First-principles data

r2SCAN+SOC run on HgZn2Te3 in I212121, #24 finished: volume = 28 Å³/atom
DFT-r2SCAN run on RhKO2 in P-3m1, #164 finished: volume = 13 Å³/atom
DFT-r2SCAN run on GaHBr in C2/m, #12 finished: volume = 29 Å³/atom
DFT-PBEsol run on In4N2PAs in I-42m, #121 finished: volume = 21 Å³/atom
DFT-HSE06 run on Bi2ZrSrO8 in C2/m, #12 finished: volume = 14 Å³/atom
DFT-PBEsol run on Au3KS2 in P-3m1, #164 finished: volume = 26 Å³/atom
PET-MAD-S 1.6 (machine-learned potential) run on ZnBeS2 in Pmc21, #26 finished: volume = 17 Å³/atom
optB86b-vdW run on IrPd in P4/mmm finished: volume = 15 Å³/atom
HSEsol run on ZnCaGe in P63/mmc, #194 finished: volume = 21 Å³/atom
r2SCAN+D3(BJ)-ATM run on AgYSSe in R-3m, #166 finished: volume = 23 Å³/atom
DFT-PBEsol run on AuIn2 in I4/mcm finished: volume = 22 Å³/atom; vs observed: AuIn2 (Fm-3m): volume = 22.91 Å³/atom (diffraction)
DFT-r2SCAN run on CdPb4STe4 in R-3m, #166, 8 GPa finished: volume = 28 Å³/atom
MACE-MPA-0 (machine-learned potential) run on NiAs-type ScTe in P63/mmc, -1% biaxial strain in the (11-20) plane finished: volume = 25 Å³/atom
SevenNet-l3i5 (machine-learned potential) run on tetragonal LaSeF finished: volume = 21 Å³/atom
DFT (LDA) run on BaSrAuP in F-43m finished: volume = 27 Å³/atom
DFT-r2SCAN run on ordered In0.25Ga0.75As0.5Sb0.25P0.25 in Pm, #6 finished: volume = 25 Å³/atom
SevenNet-0 (machine-learned potential) run on Zn2NiCo in P4/mmm, #123 (remark: doubtful: it relaxed to a cell whose proportions differ from the given one's by over 8%) finished: volume = 12 Å³/atom
DFT-r2SCAN run on Ag3Pd2 in R-3m, #166 finished: volume = 16 Å³/atom
rVV10 run on InYBr6 in C2, #5 finished: volume = 33 Å³/atom
DFT-r2SCAN run on TiGeO4 in I-4m2, #119, (110) in-plane biaxial strain of -1.2% finished: volume = 11 Å³/atom
MS2 run on CuIr in R-3m, #166 finished: volume = 13 Å³/atom
DFT-r2SCAN run on Pt2TaMgSr in I-4m2, #119 finished: volume = 22 Å³/atom
DFT-HSE06 run on GaAlPN in I-4m2, #119 finished: volume = 13 Å³/atom
DFT-PBEsol run on ordered Cd0.5Hg0.5Se0.25Te0.75 in R3m, #160 finished: volume = 33 Å³/atom
HISS run on WC-type ZrS, (10-10) in-plane biaxial strain of +2% finished: volume = 18 Å³/atom; vs observed: unstrained ZrS (P4/nmm): volume = 19.88 Å³/atom (diffraction)
DFT-r2SCAN run on ordered Sc0.75Al0.25N in Pm-3m, #221 finished: volume = 11 Å³/atom
DFT-PBEsol run on Nb2W2Ta in I4/mmm, #139 finished: volume = 17 Å³/atom
DFT-r2SCAN run on ordered Cd0.5Hg0.5S in P-4m2, #115 finished: volume = 26 Å³/atom
DFT-r2SCAN run on ordered Cd0.25Hg0.5Zn0.25Te in I-4, #82 finished: volume = 34 Å³/atom
DFT-r2SCAN run on TiZr2In in P4/mmm, #123 finished: volume = 21 Å³/atom
optB88-vdW run on ordered YGa0.5Al0.5 in P4/mmm, #123 finished: volume = 23 Å³/atom
r2SCAN+D4 run on CuSeO3 in P-1, at 2 GPa (remark: not the ground state) finished: volume = 13 Å³/atom; vs observed: CuSeO3 (P21/c) at ambient pressure: volume = 13.36 Å³/atom (diffraction)